DFT results

Crystal; Space group; Case; Functional; Remark; Result; observed
Pb2CaNSb; P4/mmm; -; DFT (LDA); -; average DOS within approximately ±0.2 eV of the Fermi level 0.368 states/eV per atom; -
Ca3Mg2Li2P4; P-3m1; -; DFT-PBEsol; -; "c13 28.78 GPa; c33 85.28 GPa; c44 47.44 GPa; median of the energy distribution of optical transitions 3.878 eV; Hill-averaged Poisson ratio 0.192; isotropic aggregate VP 7.009 km/s"; -
Ir5CoAl4; P4/mmm; -; OFR2; doubtful: it includes the strain energy of another functional's geometry; ΔEf -0.72 eV/atom; -
CuTaNbSb3; I2_12_12_1; -; PET-OMat-S (machine-learned potential); -; mean atomic volume 20.1 Å^3/atom; -
scandium niobate; P-4m2; -; QSGW; -; calculated band gap Eg 4.00 eV; ScNbO4 (monoclinic wolframite-type, P2/c): band gap 4.8 eV (powder, UV-vis diffuse reflectance)
Cs2CaCd2Te4; C2/m; -; DFT-r2SCAN; -; ΔEf -1.18 eV/atom; -
In4NP2Sb; P3m1; ordered P3m1 structure with 30% unlike-atom pairs; DFT-r2SCAN; -; "average DOS within approximately ±0.4 eV of the Fermi level 0.105 states/eV per atom; relative energy taking the P3m1 atomic ordering with 40% unlike-species pairs as zero 1.517 meV atom⁻¹"; -
ordered CoGa0.2Al0.8; P4/mmm; -; DFT-r2SCAN; -; mean atomic volume 11.3 Å^3/atom; -
Ir7Ni; Fm-3m; +1.5% uniaxial strain along [110]; DFT-r2SCAN; -; magnetic moment per atom 0.32 μB per atom; -
WFe3Si2; P4/mmm; at 6 GPa; DFT-r2SCAN; -; average DOS within approximately ±0.2 eV of the Fermi level 0.390 states/eV per atom; -
Li2InGaS4; I-42m; -; DFT-PBEsol; -; "lowest zone-center optical phonon frequency (negative if imaginary) 87.54 1/cm; photon energy at which the absorption coefficient reaches 10 μm⁻¹ 3.206 eV; optical reflectivity at a wavelength of 589 nm 20.24 %; index of refraction at 589 nm 2.634; extinction coefficient at 589 nm 0.053; index of refraction at 193 nm 2.454"; -
TiRuAl; Amm2; -; PET-MAD-S 1.6 (machine-learned potential); -; ΔEf -0.49 eV/atom; -
MnPtCoAl; F-43m; -; SevenNet-0 (machine-learned potential); without LO-TO splitting; maximum zone-center phonon frequency (no LO-TO splitting) 216 1/cm; -
CaGd3Se4; Cmmm; -; DFT-PBEsol; not the ground state; magnetic moment per atom 2.56 μB per atom; -
MnSbS2Br; C2/m; under biaxial strain of -1% in the (001) plane; HSEsol; -; calculated band gap Eg 1.96 eV; -
LiCu2TaSeS3; Imm2; -; DFT-HSE06; -; ΔEf -0.91 eV/atom; -